Calculations on Si2S5 (Cmcm) with r²SCAN+rVV10 yield an atomic volume of 25.6 A^3/atom. Calculations on trinickel bis(orthophosphate) (Cmce) with r²SCAN+U yield an atomic volume of 9.7 A^3/atom. When Ni3(PO4)2 (P21/c) is measured, the volume is 10.65 Å³/atom (diffraction). Calculations on Sr5Sb4 (Cmce) (no spin) with r2SCAN yield an atomic volume of 35.9 A^3/atom. With r2SCAN, we obtain for Cu2Zn (Fm-3m) an atomic volume of 12.1 A^3/atom.